First-principles data

monoclinic KYAg8 (C2/m), -3% (001) biaxial strain by PBE → V/N 22.8 Å³ per atom
rhombohedral InAlN2 (R-3m), +0.5% (0001) biaxial strain by CHGNet 0.3.0+D3(BJ) (machine-learned potential) → V/N 10.6 Å³ per atom
monoclinic HfZrTi4N6 (C2/m), +1.6% strain applied along the [001] axis by PBEsol → V/N 10.2 Å³ per atom
rock-salt CaS (Fm-3m), at 0.5 GPa by PW91 → V/N 23.1 Å³ per atom; vs observed: CaS (Fm-3m) at ambient pressure: volume 23.03 Å³/atom (diffraction)